Within DFT (r2SCAN), tetragonal N₃Nd₂Zr₃ (space group P4/mmm) is found to have a mean atomic volume of 18 Å³/atom. Within DFT (r2SCAN), rhombohedral HfMnZn₂ (space group R3̄m) is found to have a heat of formation of -0.2 eV/atom. orthorhombic Al₂O₆SiZn (space group Cmcm) was studied in DFT (r2SCAN), where its density ρ equals 4.28 g/cc and its ΔE vs. competing phases equals 36 meV atom⁻¹. monoclinic AlHf₂IrLi₂PtSn (201̄) (space group Cc) was studied in DFT (r2SCAN) (remark: may be polar), where its surface energy per unit area equals 1.8 J/m^2. Within DFT (r2SCAN), triclinic Co₇Fe₆Ni₁₀O₄₀Si₇ (space group P1) is found to have a computed Eg of 0.1 eV. Within DFT (r2SCAN), orthorhombic AlGdO₂ (space group Pmn2₁) is found to have a mean atomic volume of 13 Å³/atom. Within DFT (r2SCAN), Sc2MoO6 (space group Pbca) is found to have a computed Eg of 2.8 eV. trigonal B₂Co₂Mn (space group P3̄m1) was studied in DFT (r2SCAN), where its shear modulus equals 102 GPa and its elastic modulus (E) equals 259 GPa. Within DFT (r2SCAN), cubic PtScZn₂ (331) (space group Fm3̄m) is found to have a surface energy per unit area of 1.5 J/m^2. triclinic F₇Na₂Os (space group P1) was studied in DFT (r2SCAN) (remark: the magnetic order is undecided), where its magnetic moment per atom equals 0.0 μ_B/atom. In experiments on Sc2Se3 (Fddd), the density is 4.55 g/cm³ (Sc2S3 type, orthorhombic, 298 K) and the cohesive energy is 4.91 eV per atom (heats of formation). orthorhombic Sc₂Se₃ (space group Fddd) was studied in DFT (r2SCAN), where its density ρ equals 4.48 g/cc, its ΔE vs. competing phases equals -100 meV atom⁻¹ and its cohesion energy equals 5.10 eV/atom. Within DFT (r2SCAN), triclinic AuOSc (space group P1̄) is found to have a heat of formation of -2.4 eV/atom. Within DFT (PBEsol), cubic ordered Zr₀.₅Ti₀.₅Mn₂ (211) (space group F4̄3m) is found to have a surface energy per unit area of 3.0 J/m^2. Within r²SCAN+U, Fe3RhO6 (space group Ia-3) is found to have a shear modulus of 78 GPa and an elastic modulus (E) of 208 GPa. Within DFT (r2SCAN), hexagonal AuN₂Re (space group P6₃/mmc) is found to have a mean atomic volume of 12 Å³/atom. Within hybrid DFT (HSE06), orthorhombic N₃NaSi₂ (space group Cmc2₁) is found to have a magnetic moment per atom of 0.0 μ_B/atom. monoclinic Cs₂H₃O₈PSe (space group P2₁/c) was studied in DFT (r2SCAN), where its magnetic moment per atom equals 0.0 μ_B/atom. orthorhombic CaGa₂O₅Pt (space group Pnma) was studied in DFT (r2SCAN), where its mean atomic volume equals 12 Å³/atom. Within DFT (r2SCAN), tetragonal Co₃Fe₅ (space group P4/mbm) is found to have a bulk modulus B0 of 206 GPa. Experiment gives NiWO4 (P2/c) a volume of 10.65 Å³/atom (diffraction). Within r²SCAN+U+rVV10, NiWO4 (space group Pc) is found to have a mean atomic volume of 11 Å³/atom. Within DFT (r2SCAN), Sc3AlCrN5 (space group R3m) is found to have a mean atomic volume of 10 Å³/atom. trigonal Sb₂SnTeZn₂ (space group P3m1) was studied in r²SCAN+rVV10, where its bulk modulus B0 equals 49 GPa. PrZn3WN5 (space group P21) was studied in DFT (r2SCAN), where its density ρ equals 7.27 g/cc and its ΔE vs. competing phases equals 38 meV atom⁻¹. Within DFT (r2SCAN), triclinic Au₂O₄Sr₃ (space group P1̄) is found to have a heat of formation of -1.9 eV/atom. Nb2SiO5 (space group Fdd2) was studied in DFT (r2SCAN), where its heat of formation equals -2.5 eV/atom. cubic RhSbSe (space group P2₁3) was studied in r²SCAN+rVV10, where its mean atomic volume equals 20 Å³/atom. monoclinic B₃I₂N₃ (space group Cm) was studied in diffusion Monte Carlo on cohesion (with LDA's fixed nodes), where its cohesive energy E_coh from diffusion quantum Monte Carlo equals 5.43 eV/atom. marcasite-type NiSe₂ (space group Pnnm) was studied in DFT (r2SCAN), where its shear modulus equals 49 GPa and its elastic modulus (E) equals 122 GPa. monoclinic NbSbSe₄ (space group C2/c) was studied in r²SCAN+rVV10, where its mean atomic volume equals 26 Å³/atom. As measured, O5V2 (Pmmn) has a formation enthalpy of -373 kcal/mol (298 K). monoclinic O₅V₂ (space group C2/c) was studied in r²SCAN+rVV10, where its heat of formation equals -2.5 eV/atom. Within DFT (r2SCAN), YMoO3 (space group Pnma) is found to have a heat of formation of -2.8 eV/atom. trigonal HfMoSnTe₆ (space group P3) was studied in r²SCAN+rVV10, where its density ρ equals 6.95 g/cc, its ΔE vs. competing phases equals 42 meV atom⁻¹, its cohesion energy equals 3.92 eV/atom and its DOS at EF equals 0.19 per eV per atom.